Computed values

Within r2SCAN, NaYF4 (space group I41/amd, no. 141) is found to have a heat of formation of -4.0 eV/atom. Experimentally, NaYF4 (alloy, P-6) has a formation enthalpy of -3.992 eV/atom (298 K, oxide melt solution calorimetry).

antifluorite K2O was studied in r²SCAN+U, where its heat of formation equals -1.2 eV/atom. When it is measured, the formation enthalpy is -363.2 kJ/mol (antifluorite, 298 K).